Q: What does vdW-DF3-opt2 give for a (11-20)-oriented surface of rhombohedral Au3Cu (R-3m, No. 166) (8.5 Å thick) (remark: doubtful: it includes the strain energy of another functional's geometry)?
A: The specific surface energy is 1.4 J/m2.

Task: estimate the PBEsol result for a (100)-oriented surface of tetragonal Ca3Pd2 (P4/mbm, No. 127) (15.4 Å thick).
Answer: specific surface energy 0.9 J/m2

Q: What does optPBE-vdW give for a slab cut parallel to the (001) plane of CoPt (thickness ~7 Å, Ni replacing the outermost Pt atoms)?
A: The work function is 4.9 eV.

Q: What does r2SCAN give for a (001) film of Au2Cu3 (about 15 Å thick, with Pd for the outermost Au)?
A: The work function is 4.6 eV.

Q: What does r2SCAN give for a (0001)-oriented surface of rhombohedral Pt3Te8 (R-3, No. 148) (10.8 Å thick)?
A: The specific surface energy is 0.3 J/m2.

Task: estimate the PBEsol result for the (010) surface of Cd2HgSeTe2 (Cmc21) (11.7 Å film).
Answer: electron affinity χ 4.4 eV

Task: estimate the MACE-MPA-0+D3(BJ) (machine-learned potential) result for a cesium-for-barium substitution in monoclinic BaSF (C2/m, No. 12) (1 out of 8).
Answer: energy of substitution 2.7 eV

Q: What does r2SCAN give for a neutral indium-site vacancy in monoclinic Ta3In2Se6 (C2, No. 5) (supercell size: 33 atoms)?
A: The average DOS within approximately ±0.4 eV of the Fermi level is 0.377 states/eV per atom.

Task: estimate the r2SCAN result for trigonal Ba3Al2SnO9 (P-3m1, No. 164).
Answer: density ρ 6.355 g cm⁻³, average nearest-neighbor distance 2.125 angstrom, unit-cell edge length a 5.638 angstrom, lattice constant c 6.915 angstrom and mean Ba–neighbor distance (12 nearest neighbors) 2.821 angstrom

Q: What does r2SCAN give for a free-standing 2D crystal of SnGeSe4?
A: The average DOS within approximately ±0.4 eV of the Fermi level is 0.113 states/eV per atom.

Task: estimate the r2SCAN result for a neutral sulfur-site vacancy (next to 2 Au) in monoclinic LaAuS2 (Pc, No. 7) (supercell size: 32 atoms).
Answer: maximum host-atom displacement Δr_max 0.641 angstrom

Task: estimate the HSE06 result for Y substituting for La (6-fold site) in La4Ti3O12 (R-3) (1 in 12).
Answer: calculated widest gap in the density of states around E_F 4.643 eV and calculated HOMO-LUMO energy gap ΔE_HL 4.643 eV
Experimentally, undoped La4Ti3O12 (R-3) has a band gap of 3.9 eV (powder, diffuse reflectance).